Crystal, Symmetry, System, experimental value, Functional, Remark, Result
InAlPAs, "Pmm2, no. 25", under biaxial strain of -1.5% in the (001) plane, -, PBEsol, doubtful, static dielectric constant 13.0
barium silver zirconium telluride (BaAg2ZrTe4), "Cmm2, no. 35", +3% uniaxial strain parallel to [100], -, HSE03, -, computed band gap 1.73 eV
HfSnS2Se2, "P3m1, no. 156", -, -, r2SCAN+D3(BJ), -, volume 24.4 Å³/atom
Na2SeO, P31m, -, -, SevenNet-0 (machine-learned potential), -, elastic constant C11 28.33 GPa; elastic constant C12 20.35 GPa; elastic constant C13 15.14 GPa; elastic constant C33 65.49 GPa; elastic constant C44 0.34 GPa
tungsten rhenium sulfide (WReS4), "P-6m2, no. 187", P = 1.5 GPa, -, LDA, -, density of states within about 0.2 eV of the Fermi level 0.577 states/eV per atom
MnPTe3, -, "nanosheet, -1.5% in-plane biaxial strain", -, SevenNet-0 (machine-learned potential), -, "energy relative to the unstrained cell 1.880 meV/atom; mean in-plane stress, positive in tension -0.516 N/m"
PtNi3SiGe3, "Pm, no. 6", under biaxial strain of -1.6% in the (001) plane, -, PBEsol, -, "density of states within about 0.2 eV of the Fermi level 0.334 states/eV per atom; energy relative to the unstrained cell 5.552 meV/atom; mean in-plane stress, positive in tension -4.032 GPa"
Ruddlesden-Popper Ba3Zr2S7, "I4/mmm, no. 139", under biaxial strain of -1.6% in the (001) plane, -, PBE, -, "hole mass (harmonic mean over directions) 0.842 m_e; energy relative to the unstrained cell 6.059 meV/atom; mean in-plane stress, positive in tension -2.329 GPa"
chromium molybdenum nitride (CrMoN2), "P3m1, no. 156", -3% uniaxial strain parallel to [1-100], -, PET-OMat-S (machine-learned potential), -, "energy relative to the unstrained cell 9.575 meV/atom; uniaxial stress, positive in tension -12.47 GPa"
Mn3AlC, Pm-3m, at 5 GPa, -, PBE, -, volume 10.8 Å³/atom
SrCo2O3, Cmmm, +1.6% biaxial strain in the (010) plane, -, CHGNet 0.3.0 (machine-learned potential), doubtful: it relaxed to a cell whose proportions differ from the given one's by over 8%, "energy relative to the unstrained cell 1.345 meV/atom; mean in-plane stress, positive in tension 0.748 GPa"
CdMnSSe, "R3m, no. 160", -, -, PBEsol, -, lattice constant a 3.777 Å; lattice constant c 18.72 Å; density 5.996 g/cm³; mean distance to the nearest neighbour 2.628 Å
lanthanum yttrium aluminum oxide (LaYAl2O6), "P4/mmm, no. 123", -, -, HSE06, -, computed smallest direct gap 5.054 eV
MgZnO2, Cm, -, Mg0.5Zn0.5O (alloy): band gap 4.5 eV (film), BLYP, -, computed band gap 2.09 eV
ordered Hf0.5Ti0.5Ge, "R-3m, no. 166", -, -, PBE, -, volume 18.8 Å³/atom
gold titanium sulfide (Au4TiS4), "I-42m, no. 121", -, -, PBE, -, lattice constant a 5.910 Å; lattice constant c 11.46 Å; density 7.996 g/cm³; mean distance to the nearest neighbour 2.438 Å
yttrium scandium indium nitride (YSc2InN4), "I4/mmm, no. 139", -, -, r2SCAN+D3(BJ), -, formation energy -1.57 eV/atom
NbMoS4, P-6m2, -0.5% uniaxial strain along [1-100], -, LDA, -, density of states within about 0.2 eV of the Fermi level 0.423 states/eV per atom
face-centered cubic Pb, -, -, "band gap 0 eV (a metal, no gap)", rev-vdW-DF2, -, computed band gap 0.00 eV
cubic TaC, -, -, plasma energy 7.9 eV (fit to optical phase data), PBEsol, -, "density of states within about 0.2 eV of the Fermi level 0.313 states/eV per atom; mean Fermi velocity 9.635 10⁵ m/s; Drude plasma energy (mean over directions) 8.301 eV; resistivity times mean free path, ρλ (mean over directions) 6.957 10⁻¹⁶ Ω m²"
hafnium zirconium titanium silicide (HfZrTi2Si8), "Amm2, no. 38", under biaxial strain of +1% in the (001) plane, -, r2SCAN, -, "density of states within about 0.4 eV of the Fermi level 0.253 states/eV per atom; energy relative to the unstrained cell 2.977 meV/atom; mean in-plane stress, positive in tension 3.122 GPa"
lithium indium oxide (LiInO2), "P4/mmm, no. 123", P = 15 GPa, -, vdW-DF2, -, lowest optical phonon at the zone centre (negative if imaginary) -419.1 cm⁻¹
cubic SrSnO3, "Pm-3m, no. 221", -, SrSnO3 (Pnma): volume 13.07 Å³/atom (diffraction), LDA, -, volume 12.9 Å³/atom
Zr2GeSiO8, "R3m, no. 160", P = 1.5 GPa, -, HSE06@PBE, -, computed band gap 6.29 eV